| crystal | space group | system | method | remark | result | measured |
|---|---|---|---|---|---|---|
| Ni2Cu3 | C2/m, no. 12 | -3% uniaxial strain along [100] | DFT (r2SCAN) | - | lattice constant a 8.040 Å; lattice constant b 2.499 Å; lattice constant c 6.119 Å; density 9.425 g/cm³; mean distance to the nearest neighbour 2.419 Å; shortest distance from Ni to its first shell of neighbours 2.423 Å | - |
| WSb2 | Pnnm, no. 58 | - | DFT-LDA | - | volume 22 Å³ per atom | - |
| TaPbSe2 | P-6m2, no. 187 | -1% uniaxial strain along [11-20] | DFT-LDA | - | volume 23 Å³ per atom | unstrained TaPbSe2 (P-6m2): volume = 23.96 Å³/atom (diffraction) |
| Pb3SiGe4 | P3m1, no. 156 | +1.5% uniaxial strain along [1-100] | DFT (PBE) | - | density of states within about 0.2 eV of the Fermi level 0.122 states/eV per atom | - |
| LiBaBi | P-62m, no. 189 | -1% uniaxial strain along [0001] | DFT (PBE) | - | theoretical band gap 0.4 eV | - |
| Pb2AlTaO6 | P4/mmm | - | DFT (PBE) | - | hole mass (harmonic mean over directions) 0.504 m_e; shear modulus (Hill average) 102.0 GPa; Young's modulus (Hill average) 256.0 GPa; elastic constant C11 326.6 GPa; elastic constant C12 105.9 GPa | - |
| Pt2SSe3 | P2/m, no. 10 | -4.5% uniaxial strain along [010] | DFT (r2SCAN) | doubtful: the average over energy may be far from the value at the Fermi level itself, and can even change the other way | density of states within about 0.4 eV of the Fermi level 0.179 states/eV per atom | - |
| AlNbO4 | Cmmm, no. 65 | -1% biaxial strain in the (001) plane | DFT (PBE) | - | electron effective mass 0.88 electron masses | - |
| ReMn5Pt2 | P4/mmm, no. 123 | - | r2SCAN+rVV10 | doubtful: it includes the strain energy of another functional's geometry | formation energy -0.3 eV per atom | - |
| BaTi3O6 | R32 | - | DFT (PBEsol) | - | density of states within about 0.2 eV of the Fermi level 0.564 states/eV per atom; spin polarisation near the Fermi level 88.32 %; largest spin moment on one atom 0.679 μB | - |
| MnFe2Ni | P3m1 | - | DFT (PBEsol) | doubtful | magnetic moment 0.5 μB per atom | - |
| RbZn2AsSe | I-4m2, no. 119 | - | MACE-MPA-0 (machine-learned potential) | - | formation energy -0.5 eV per atom | - |
| Pb4Sn2Sb2O13 | Imm2, no. 44 | - | optB88-vdW | - | electron effective mass 0.33 electron masses | - |
| ZnSn3O4 | I4mm | +2% uniaxial strain along [001], other dimensions held | PBE+D3(BJ) | without LO-TO splitting | highest zone-center phonon 552 cm⁻¹ | - |
| Sc2Si2O7 | P21/m | on the lattice of Y2Si2O7 | DFT (r2SCAN) | - | lowest optical phonon at the zone centre (negative if imaginary) -101.9 cm⁻¹; mean electronic relative permittivity 3.335; long-wavelength refractive index (mean over directions) 1.826 | unstrained Sc2Si2O7 (thortveitite, C2/m): refractive index = 1.809 (single crystal, at 589 nm, greatest principal value) |
| Na2H6SnS6 | - | freestanding sheet | PBEsol+D3(BJ) | - | electron affinity 3.0 eV | - |
| hexagonal Ge2Sb2Te5 | P-3m1 | - | rVV10 | - | formation energy -0.1 eV per atom | formation enthalpy = -96.16 kJ/mol (layered tetradymite-like, 298 K, silver-saturated, extrapolated from 455-505 K, EMF of galvanic cells) |
| MnAl12Pb16 | Cm, no. 8 | - | DFT (PBE) | - | magnetic moment 0.1 μB per atom | - |
| Zn7S6Se | Imm2, no. 44 | -0.5% biaxial strain in the (001) plane | DFT (PBEsol) | - | volume 20 Å³ per atom | - |
| ilmenite MgSnO3 | - | +0.75% uniaxial strain along [0001] | rigid-ion Morse (force field) | - | energy relative to the unstrained cell 0.384 meV/atom; uniaxial stress, positive in tension 1.407 GPa | - |
| CuRhAl | Pmmm, no. 47 | - | PET-OMat-S (machine-learned potential) | - | volume 16 Å³ per atom | - |
| TiWAl6 | C2/m, no. 12 | -1.5% uniaxial strain along [010] | DFT (PBEsol) | - | density of states within about 0.2 eV of the Fermi level 0.217 states/eV per atom; energy relative to the unstrained cell 1.967 meV/atom; uniaxial stress, positive in tension -2.770 GPa | - |
| pyrite-type CdSe2 | Pa-3 | - | DFT (PBEsol) | - | volume 24 Å³ per atom | - |
| cubic perovskite RbGeBr3 | - | - | DFT-LDA | - | volume 31 Å³ per atom | RbGeBr3 (Pna21): volume = 34.80 Å³/atom (diffraction) |
| LaBi2 | Cmce, no. 64 | - | PET-OMat-S (machine-learned potential) | - | formation energy -0.7 eV per atom | - |
| MgCdGe2P4 | I-4, no. 82 | -1.2% biaxial strain in the (001) plane | DFT (PBEsol) | - | energy relative to the unstrained cell 1.855 meV/atom; mean in-plane stress, positive in tension -1.100 GPa | - |
| CoRu2 | P-3m1, no. 164 | on the lattice of CoAl2 | DFT (r2SCAN) | - | magnetic moment 0.8 μB per atom | - |
| trigonal kalsilite (KAlSiO4) | - | -3% biaxial strain in the (0001) plane, other dimensions held | AM05 | - | theoretical band gap 4.9 eV | - |
| TmFe2In | Fm-3m, no. 225 | - | DFT (PBE) | - | magnetic moment 1.4 μB per atom | - |
| Nb6WC2N5 | P3m1, no. 156 | +1.5% biaxial strain in the (0001) plane, other dimensions held | MACE-MPA-0 (machine-learned potential) | - | energy relative to the unstrained cell 10.69 meV/atom; mean in-plane stress, positive in tension 9.941 GPa | - |
| rocksalt KF | - | at 10 GPa | DFT (PBEsol) | - | theoretical smallest direct gap 7.232 eV | KF (Fm-3m) at ambient pressure: band gap = 10.5 eV |
| HfGeO4 | Cmmm, no. 65 | - | SevenNet-l3i5 (machine-learned potential) | - | bulk modulus 210 GPa | HfGeO4 (I41/a): bulk modulus = 242 GPa (high-pressure angle-dispersive powder X-ray diffraction) |